First-principles data

With r²SCAN, we obtain for trigonal Ti₉C₂N₄ [P-3c1, trigonal] a mean energy of a set of vacancies of 2.37 eV. Calculations on SrIr4In2Ge4 [I-42m] with r²SCAN yield a density of 10.81 g/cm³, an energy above competing phases of -55 meV/atom and a cohesive energy of 5.15 eV/atom. With r²SCAN, we obtain for the (312) surface of Nb6GeSb [Pm-3] a surface energy of 2.08 J/m2. Calculations on ThFeAsN [P4/nmm] with BEEF-vdW yield a formation energy of -1.06 eV/atom. Calculations on orthorhombic SnS [Pnma, orthorhombic] with HSE06+D3 yield a computed least direct gap of 1.21 eV, a computed band gap with spin-orbit coupling of 0.90 eV, a density of 5.43 g/cm³ and an energy above competing phases of -101 meV/atom. As measured, it has a smallest direct gap of 1.28 eV (orthorhombic puckered-layer (Pmcn), 300 K, polarized reflection/transmission), a band gap of 1.09 eV (orthorhombic, 300 K, direct) and a density of 5.27 g/cm³. Calculations on orthorhombic BaCa₂Au₄ [Immm, orthorhombic] with r²SCAN yield a net magnetic moment of 0.00 μB/atom. Calculations on the (001) surface of Pb18TiGeO22 [I4] with r2SCAN+rVV10 yield a surface energy of 0.26 J/m2. Calculations on orthorhombic Hf₅B₆ [Cmmm, orthorhombic] with r²SCAN yield a formation energy of -0.86 eV/atom. With r2SCAN+D4, we obtain for trigonal Bi₄As₂Se₃ [P-3m1, trigonal] a shear modulus of 19 GPa and a Young's modulus of 49 GPa. With r²SCAN, we obtain for orthorhombic Ba₃Zn₃Ga₂ [Cmcm, orthorhombic] a volume of 29.1 Å³/atom. Calculations on trigonal Ti₃Tc₂Al [P-3m1, trigonal] with r²SCAN yield a net magnetic moment of 0.00 μB/atom. With r2SCAN+rVV10, we obtain for tetragonal TlAc₄Te₃ [I4/mmm, tetragonal] a density of 8.18 g/cm³, an energy above competing phases of -11 meV/atom, a cohesive energy of 4.66 eV/atom and a states at Fermi level of 0.31 per eV per atom. Calculations on a (112)-oriented orthorhombic Ca₃CuAg surface [Pmc2₁, orthorhombic] with r2SCAN+rVV10 yield a surface energy of 0.78 J/m2. Calculations on orthorhombic ZnGaAlO₄ [Imma, orthorhombic] with r²SCAN yield a formation energy of -2.45 eV/atom. Calculations on orthorhombic ZrAl₂ [Cmmm, orthorhombic] with r²SCAN yield a formation energy of -0.55 eV/atom. Measurements on ZrAl2 (P63/mmc) find a formation enthalpy of -169 kJ/mol (give or take 0.023, at 298 K, by solution calorimetry). With r²SCAN, we obtain for tetragonal Sc₂AgSi₂ [P4/mbm, tetragonal] a net magnetic moment of 0.00 μB/atom. Calculations on a (100)-oriented monoclinic Y₄CI₅ surface [C2/m, monoclinic] with r2SCAN+rVV10 yield a work function of 3.27 eV. With r²SCAN, we obtain for VNi8 [I4/mmm] a bulk modulus of 226 GPa. Calculations on triclinic BaCa₁₁(O₂)₆F₁₂ [P1, triclinic] with r²SCAN yield a volume of 13.5 Å³/atom. Calculations on triclinic AgV₂O₆ [P-1, triclinic] with r2SCAN+U yield a largest atomic moment of 0.37 μB, a magnetisation of 0.00 T and a lead of parallel spins over the best other order of -47 meV per magnetic atom. With r2SCAN+rVV10, we obtain for Ga4TeSe3 [P63mc] a volume of 25.9 Å³/atom. Calculations on SrGe(PO4)2 [C2/m] with r2SCAN+rVV10 yield a shear modulus of 63 GPa and a Young's modulus of 153 GPa. Calculations on a (02-1)-oriented triclinic Pd₄Cu₅Si surface [P-1, triclinic] with r²SCAN yield a surface energy of 1.51 J/m2. Calculations on orthorhombic LaTaO₄ with r²SCAN yield a net magnetic moment of 0.00 μB/atom. Calculations on monoclinic Ca₅Si₂N₆ [C2/m, monoclinic] with derived from a search for surface states (r2SCAN) yield a share of the crystal's semilocal gap that the face keeps of 56 %. With r²SCAN, we obtain for a (211)-oriented tetragonal Ta₄CoBe surface [I422, tetragonal] (spin polarization neglected) a surface energy of 2.73 J/m2. With the study of doping limits (r2SCAN+rVV10, against HSE06's band edges), we obtain for monoclinic Ba₂LaAg₅S₆ [C2/m, monoclinic] a n-type doping limit below the conduction-band bottom of 0.708 eV. With r²SCAN, we obtain for hexagonal ZrZn₃ [P6₃/mmc, hexagonal] a mean surface energy of the equilibrium shape of 1.462 J/m², a share of the equilibrium shape on its main form of face of 45 %, a flatness of the equilibrium shape of 1, an elongation of the equilibrium shape of 1.19, a sphericity of the equilibrium shape of 0.94 and a formation energy of a 5 nm particle of -0.136 eV per atom. With r2SCAN with the RPA's correction, we obtain for orthorhombic NiCuAl [Cmcm, orthorhombic] a mean energy of a set of vacancies with the RPA's correction of 1.20 eV. With r2SCAN+rVV10, we obtain for hexagonal La₅Ge₃N [P6₃/mcm, hexagonal] a volume of 26.3 Å³/atom. With r²SCAN, we obtain for tetragonal CaCdSi₂As₄ [I-4, tetragonal] a formation energy of -0.39 eV/atom. Calculations on cubic InGe₆₃ [P-43m, cubic] (spin polarization neglected) with r²SCAN yield a formation energy of 0.01 eV/atom.